Computed values

- hafnium tantalum carbide (HfTaC2) (R-3m, #166), chlorine on the carbon site (Cl_C), 25% Cl-doped: LDA density of states N(E) averaged over approximately E_F ± 0.4 eV 0.456 states/eV per atom
- strontium aluminum silicide (SrAl2Si2) (P-3m1, #164), yttrium on the strontium site (Y_Sr), 1 out of 6: GGA-PBE density of states N(E) averaged over approximately E_F ± 0.4 eV 0.161 states/eV per atom
- GeMg2Se3 (P-3m1): HSE calculated min. direct gap 1.813 eV
- zirconium titanium selenide (Zr3TiSe8) (Pmm2, #25), sheet, layer number N = 1: r2SCAN+D3(BJ) (remark: doubtful) electron affinity 5.49 eV
- hafnium titanium nitride (HfTiN2) (Pmmn, #59): GGA-PBEsol volume 10.4 Å3/atom
- intermetallic AuPdSn2 (P-3m1, #164), (11-20) surface plane, 6.3 Å slab: LDA (remark: doubtful: it includes the strain energy of another functional's geometry) E_surf 1.09 J/m2
- manganese gallium sulfide (MnGa2S4) (R3m, #160): LDA density of states N(E) averaged over approximately E_F ± 0.2 eV 0.251 states/eV per atom, spin polarization ratio near the Fermi energy 11.51 %, largest atomic spin magnetic moment 4.274 Bohr magnetons
- rutile SnO2, (110) surface plane, 10.2 Å slab: r2SCAN+D3(BJ) calculated bandgap 1.34 eV [expt.: bulk SnO2 (tetragonal, P42/mnm): band gap = 3.6 eV]
- GeSi2N4 (Cc, #9): r²SCAN calculated widest gap in the density of states around E_F 3.798 eV, calculated ε(lowest unoccupied) − ε(highest occupied) 3.798 eV
- Zn2SSe (R3m, #160), (11-20) surface plane, 7.8 Å slab: PBE+D3(BJ) calculated min. direct gap 2.241 eV
- FeAl2O4 spinel, bismuth on the iron site (Bi_Fe), 1 out of 4: PBE+U net μ_spin per cell 3.168 Bohr magnetons, largest atomic spin magnetic moment 3.709 Bohr magnetons
- cubic Mg2Ge, indium on the magnesium site (In_Mg), 1 out of 16: PBE+D3(BJ) (remark: doubtful) substitutional energy 0.84 eV
- CdGeFe4O8 (F-43m): GGA-PBE (remark: doubtful: the cell and its end members may not have kept one structure) excess enthalpy over a mechanical mixture of Fd-3m GeFe2O4 and Fd-3m CdFe2O4 14.41 meV/atom
- InAl3O6 (R3), Ga substituting for Al (site 2 of 3), 1 in 12: GGA-PBE calculated widest gap in the density of states around E_F 3.371 eV, calculated ε(lowest unoccupied) − ε(highest occupied) 3.371 eV
- Si2GeSn (Pmm2, #25), gallium on the silicon site (Ga_Si) (next to 2 Si and 2 Sn), in-plane biaxial strain of -2.4%, (001)-oriented ({001} in the tetragonal setting), 1 of 16 sites doped: GGA-PBE (remark: doubtful) substitutional energy -0.02 eV
- HgSbTe2 (P-6m2, #187), (11-20) surface plane, 5.2 Å slab: GGA-PBE (remark: doubtful) E_surf 0.07 J/m2
- Ge2BiSb3Te8 (Pm, #6): MS2 calculated ε(lowest unoccupied) − ε(highest occupied) 0.000 eV
- Ca2N, (11-20) film, about 9 Å thick, with Ba for the outermost Ca: GGA-PBE density of states N(E) averaged over approximately E_F ± 0.2 eV 0.351 states/eV per atom
- In3Al3SbP2As3 (P31m, #157): GGA-PBEsol Vickers hardness (empirical model) 4.741 GPa, v_L (polycrystal) 4.832 km s⁻¹, polycrystalline transverse sound velocity 2.628 km s⁻¹, elastic Debye temperature θ_D 297.0 K
- AlBP2 (P-4m2): SevenNet-l3i5 (machine-learned potential) bulk modulus K 139 GPa
- yttrium scandium aluminum nitride (YSc2AlN4) (C2, #5): PBE+D2 calculated widest gap in the density of states around E_F 0.356 eV, calculated ε(lowest unoccupied) − ε(highest occupied) 0.356 eV
- Bi2Sb2S3Te3 (Cm, #8): GGA-PBEsol lowest zone-centre optic mode frequency (negative when imaginary) -26.78 cm^-1
- Ge5SSeTe3 (Cm, #8): PBE0@PBE calculated min. direct gap 1.491 eV
- Hf3MoN4 (Pmn21), Nb substituting for Hf (site 1 of 3), 16.7% Nb: LDA density of states N(E) averaged over approximately E_F ± 0.4 eV 0.352 states/eV per atom
- cobalt zirconium silicide (Co2ZrSi2) (I4/mmm, #139): GGA-PBE density of states N(E) averaged over approximately E_F ± 0.2 eV 0.549 states/eV per atom
- Si2CSn (Cm, #8): rev-vdW-DF2 density of states N(E) averaged over approximately E_F ± 0.4 eV 0.218 states/eV per atom
- orthorhombic MgGeN2 (Pna2_1, #33), (100) surface plane, 10.9 Å slab: LDA mean nearest-neighbour distance 1.853 Å, separation of the film's two opposite outermost atomic planes 9.277 Å, shortest interatomic distance 1.745 Å
- intermetallic TaNbRu2 (P4/mmm, #123): GGA-PBE (remark: doubtful) mean Fermi velocity ⟨v_F⟩ 3.855 10⁵ m/s
- indium selenide (InSe) (R3m, #160): r2SCAN+rVV10 (remark: doubtful: it includes the strain energy of another functional's geometry) ΔE_f -0.65 eV/atom [expt.: formation enthalpy = -118 kJ/mol (powder, 298 K, standard enthalpy from Barin's thermochemical tables)]
- α-quartz SiO2 (P3_221, #154): HSE calculated widest gap in the density of states around E_F 7.670 eV, calculated ε(lowest unoccupied) − ε(highest occupied) 7.670 eV [expt.: band gap = 9.0 eV (quartz, approximate)]
- indium gallium aluminum oxide (InGaAl2O6) (Cm, #8): SevenNet-0 (machine-learned potential) bulk modulus K 148 GPa
- Ba4AlFeNb2O12 (Amm2): GGA-PBE volume 13.5 Å3/atom